Crystal	Space group	Case	Theory	Remark	Result	experimental value
tetragonal ordered Ba$_{0.5}$Sr$_{0.5}$TiO$_{3}$	P4mm	-0.8% biaxial strain parallel to (001)	r2SCAN	-	volume 12.4 Å³ per atom	-
hexagonal SrSnS$_{3}$	P6$_{3}$mc	-	MACE-MPA-0 (machine-learned potential)	-	lowest optical phonon at the zone centre (negative if imaginary) -108.9 cm⁻¹	-
tetragonal MgSn$_{5}$O$_{6}$	P4mm	-	HSE06@PBE	-	calculated smallest direct gap 2.111 eV	-
trigonal TiSn$_{3}$Se$_{8}$	P$\bar{3}$m1	uniaxial [1$\bar{1}$00] strain of +2%	MACE-MPA-0+D3(BJ) (machine-learned potential)	-	volume 25.0 Å³ per atom	-
tetragonal Sr$_{3}$HfTiO$_{7}$	I4mm	-	r2SCAN	-	calculated smallest direct gap 2.578 eV	-
BiSbSe$_{3}$	-	freestanding sheet, uniaxial strain ε$_{xx}$ = +1%, x ∥ shortest lattice vector	PBEsol	-	electron affinity 5.07 eV	-
hexagonal HfMoN$_{2}$	P$\bar{6}$m2	+1.2% biaxial strain parallel to (11$\bar{2}$0)	PET-OMat-S (machine-learned potential)	-	energy relative to the unstrained cell 5.402 meV/atom; mean in-plane stress, positive in tension 6.468 GPa	-
WMoGe2Si2	Amm2	+2% biaxial strain in the (001) plane	r2SCAN	-	lattice constant a 4.708 Å; lattice constant b 4.713 Å; lattice constant c 7.936 Å; density 9.075 g/cm³; mean distance to the nearest neighbour 2.608 Å; shortest distance from Ge to its first shell of neighbours 2.590 Å	-
triclinic K$_{5}$Cr$_{8}$O$_{16}$	P$\bar{1}$	-	r2SCAN	-	net magnetic moment 0.72 μB per atom	-
MnFe2Ni9	Cmmm	at 9 GPa	LDA	-	density of states within about 0.4 eV of the Fermi level 0.974 states/eV per atom; spin polarisation near the Fermi level -19.10 %; largest spin moment on one atom 2.904 μB	-
rhombohedral ordered In$_{0.5}$Ga$_{0.5}$P$_{0.5}$Sb$_{0.5}$	R3m	in the InGaAsSb lattice	PET-OMat-S (machine-learned potential)	-	lowest optical phonon at the zone centre (negative if imaginary) 50.28 cm⁻¹	-
rhombohedral lanthanum ferrite	-	-4.5% biaxial strain parallel to (0001)	PBE	-	strain normal to the (0001) plane 1.302 %	-
tetragonal Cr$_{3}$MoO$_{12}$	P4	-	PET-MAD-S 1.6 (machine-learned potential)	doubtful: it relaxed to a cell whose proportions differ from the given one's by over 8%	volume 13.1 Å³ per atom	-
orthorhombic ordered Na$_{0.5}$Li$_{1.5}$Se	Cmme	-	PBE	doubtful: it includes the strain energy of another functional's geometry	formation energy -0.95 eV per atom	-
MgGeTi2O6	R3, rhombohedral	-	TPSS	-	calculated smallest direct gap 2.020 eV	-
BaPbSn$_{2}$F$_{8}$	-	freestanding sheet	PBE	-	lattice constant a 4.382 Å; lattice constant b 7.736 Å; mean distance to the nearest neighbour 2.242 Å; height between the outermost atoms 6.556 Å; shortest distance from Sn to its first shell of neighbours 2.047 Å; longest distance from Sn to its first shell of neighbours 2.279 Å	-
Bi2FeAlO6	R3	-	PBEsol	not the ground state	lattice constant a 5.474 Å; lattice constant c 13.56 Å; density 8.451 g/cm³; mean distance to the nearest neighbour 1.996 Å; shortest distance from Al to its first shell of neighbours 1.884 Å; longest distance from Al to its first shell of neighbours 1.973 Å	-
trigonal Sn$_{3}$Ge$_{2}$C	P3m1	-3.6% biaxial strain parallel to (0001)	rev-vdW-DF2	-	strain normal to the (0001) plane 1.247 %	-
monoclinic ordered Sc$_{0.5}$In$_{0.25}$Al$_{0.25}$N	C2/m	-	PBEsol	-	bulk modulus 204 GPa	-
CoSe	P63/mmc	on the lattice of TiSe	PBE	-	density of states within about 0.2 eV of the Fermi level 1.657 states/eV per atom; mean Fermi velocity 1.631 10⁵ m/s; spin polarisation near the Fermi level -44.38 %; largest spin moment on one atom 1.078 μB	-
rhombohedral KNa$_{4}$CuSb$_{2}$	R$\bar{3}$m	-	PBEsol	-	calculated smallest direct gap 1.010 eV	-
cubic CuAl	Pm$\bar{3}$m	-	LAK	-	volume 13.3 Å³ per atom	CuAl (C2/m): volume 14.03 Å³/atom (diffraction)
monoclinic ZrGeSiO$_{6}$	P2	-	SCAN	-	volume 18.3 Å³ per atom	-
cubic perovskite CaHfO3	Pm-3m	at 2 GPa	GW (G0W0@LDA)	-	calculated band gap 5.32 eV	-